Simulation summary

formula  space group  system  experiment  theory  remark  result
wulfenite (PbMoO4)  I41/a  on the r2SCAN structure  -  TASK  -  calculated bandgap 3.46 eV
melonite (NiTe$_2$)  -  -  -  revPBE+D3  D3 may have made this false  longitudinal sound velocity 4.06 km s⁻¹; S-wave velocity V$_S$ 2.26 km s⁻¹; Debye temperature 265 K
alpha-WB  -  -  formation enthalpy = -63 kJ/mol (α, tetragonal Bg α-MoB-type, 298 K)  r2SCAN  -  heat of formation -0.38 eV/atom
zero-dimensional perovskite PbCs$_4$Br$_6$  -  -  volume = 42.84 Å³/atom (diffraction)  HSE06  -  volume per atom 44.8 Å³/atom
alpha-AuTi  -  -  AuTi (Pm-3m): volume = 17.23 Å³/atom (diffraction)  PBE  -  volume per atom 17.1 Å³/atom
VErO$_4$  I4$_1$/amd  -  -  HSE06+D3  4f levels left out  calculated min. direct gap 4.60 eV
ZrSiO4  I41/amd  -  formation enthalpy = -2033.4 kJ/mol (zircon)  LAK  -  heat of formation -3.43 eV/atom
natalyite (VNaSi$_2$O$_6$)  -  -  -  r²SCANh  -  elastic constant C$_{33}$ 297 GPa; elastic constant C$_{44}$ 71.5 GPa; elastic constant C$_{66}$ 102 GPa